DFT results

* HfZr5N3 in Cmmm: HISS D(E) averaged from about 0.4 eV below to about 0.4 eV above EF 0.332 states/eV per atom
* ordered In₀.₂₅Al₀.₇₅BAs₂ in Cm, Sb dopant on an As site (site 6 of 8), 1 in 24: r2SCAN meta-GGA D(E) averaged from about 0.4 eV below to about 0.4 eV above EF 0.049 states/eV per atom
* MgBaO₂ (1 0 0) surface in P4/nmm, 11.8 Å film: r2SCAN meta-GGA calculated minimum direct band gap 3.437 eV
* Ga₃PdPt₂Mg₃ in P-62m: r2SCAN meta-GGA lattice constant a 6.940 Å, c 3.610 Å, ρ_calc 8.588 g cm⁻³, avg. NN distance rNN 2.643 Å, shortest interatomic contact 2.574 Å
* Cu₈CaAs₄ (1 0 1) surface in I4/m, 7.1 Å film: HSE06 hybrid DFT D(E) averaged from about 0.2 eV below to about 0.2 eV above EF 0.296 states/eV per atom
* NbTlOF₄ in C2, Zr dopant on a Nb site, 1 in 4: DD-RSH-CAM (remark: doubtful: the run may have ended in a false, metastable or unconverged electronic or spin state) calculated width of the largest electronic gap close to EF 4.137 eV, calculated E_gap (HOMO-LUMO) 0.000 eV, net magnetic moment of the simulation cell (spin only) 0.000 Bohr magnetons, highest spin magnetic moment among all atomic sites 0.101 Bohr magnetons
* HfCu₂S₃ (1 0 0) surface in P2₁/m, 12.1 Å film: r2SCAN+D3(BJ)-ATM valence band maximum below the vacuum level 5.0 eV
* Sc₂S₂Se in Immm, Ti dopant on a Sc site, 1 in 18: DFT (PBEsol) (remark: doubtful: the cell isn't fully relaxed) net magnetic moment of the simulation cell (spin only) 0.254 Bohr magnetons, highest spin magnetic moment among all atomic sites 0.136 Bohr magnetons
* MnPd8 in I4/mmm, (100) surface, 8.2 Å film: SevenNet-0 (machine-learned potential) surface energy σ 1.4 J m-2
* RhCu2 in P-3m1, Fe substituting for Rh, 1 in 9: r2SCAN+rVV10 (remark: doubtful) substitutional energy -0.2 eV
* Ti₅Sb₃ in P6₃/mcm, Hf dopant on a Ti site (8-fold site), 1 in 20: r2SCAN meta-GGA substitutional energy 0.4 eV
* La₄GeP₂ in Cmcm: DFT (PBEsol) θD from the mean sound velocity 228.8 K
* Mo₄W₃Ta₄ in C2/m: r2SCAN meta-GGA enthalpy of formation -0.1 eV/atom
* CoTi in Pnma, neutral Co vacancy, 32-atom cell: BEEF-vdW D(E) averaged from about 0.4 eV below to about 0.4 eV above EF 0.896 states/eV per atom
* Z-phase CrTaN (1 0 0) surface in P4/nmm, 7.5 Å film: DFT (PBEsol) D(E) averaged from about 0.2 eV below to about 0.2 eV above EF 0.741 states/eV per atom
* GaNiHf (10-10) surface in P-62m, 11.8 Å film: r2SCAN meta-GGA D(E) averaged from about 0.2 eV below to about 0.2 eV above EF 0.515 states/eV per atom
* AuAg4 in I4/mmm, (110) surface, 6.1 Å film: EAM (force field) surface energy σ 1.0 J m-2
* Au, substitutional Ge atom, 1 in 27: r2SCAN meta-GGA (remark: doubtful) D(E) averaged from about 0.4 eV below to about 0.4 eV above EF 0.260 states/eV per atom
* ordered Mg₀.₂₅Cd₀.₂₅Zn₀.₅O in R3m, neutral O vacancy (next to 1 Cd and 3 Mg), 32-atom cell, from the pure elements: DFT (PBEsol) ΔEf 4.6 eV
* Mg2TaN3 in C2/m: DFT (PBEsol) wavenumber of the lowest-lying optical phonon at the Brillouin zone centre (negative if imaginary) 51.79 1/cm
* wolframite-type TaScO₄, Se dopant on a Ta site, 1 in 4: r2SCAN meta-GGA substitutional energy 10.2 eV
* CuZrI6 in C2, neutral Zr vacancy, 32-atom cell, from the pure elements: r2SCAN+D3(BJ) ΔEf 7.1 eV
* NiRh₂Ge (1 1 0) surface in Fm-3m, 4.2 Å film: r2SCAN meta-GGA surface energy σ 1.7 J m-2
* CrLi₂NaO₄ (1 0 0) surface in I-42m, 10.0 Å film: DFT (PBEsol) calculated bandgap energy 0.0 eV
* Pd2CdIn5 in Amm2: r2SCAN meta-GGA Cd–neighbour distance averaged over the 3 closest atoms 2.867 Å
* VS₂N₃Cl₂ in P-1: r2SCAN+D3(BJ) lattice constant a 5.631 Å, unit-cell edge length b 6.865 Å, c 7.676 Å, ρ_calc 2.620 g cm⁻³, avg. NN distance rNN 1.782 Å, S–neighbour distance averaged over the 2 closest atoms 1.579 Å; vs observed: a = 5.713, b = 6.957, c = 7.729 Å (single crystal, single-crystal X-ray diffraction, on the paper's own axes)
* Rb2TiBr4I2 in C2/m, (010) surface, 15.0 Å film: AM05 valence band maximum below the vacuum level 5.7 eV
* PtIrBa₆ (11-20) surface in R-3, 11.4 Å film: HSE06 hybrid DFT calculated bandgap energy 0.0 eV
* ZnC₂O₄ in P2₁/c, Ga dopant on a Zn site, 1 in 6: r2SCAN+D3(BJ) substitutional energy 1.2 eV
* AlGa₂As₂Sb in Pm, neutral As vacancy (site 4 of 4), 24-atom cell: HSE06 hybrid DFT (remark: doubtful) net magnetic moment of the simulation cell (spin only) 0.000 Bohr magnetons, highest spin magnetic moment among all atomic sites 0.000 Bohr magnetons
* SnIrRuMg in F-43m: SG4 D(E) averaged from about 0.2 eV below to about 0.2 eV above EF 0.388 states/eV per atom, Fermi velocity averaged over the Fermi surface 6.574 10⁵ m/s
* Co₃Ti₅ in P4/mmm: r2SCAN+rVV10 D(E) averaged from about 0.4 eV below to about 0.4 eV above EF 0.754 states/eV per atom, spin polarization near the Fermi level 18.59 %, highest spin magnetic moment among all atomic sites 1.343 Bohr magnetons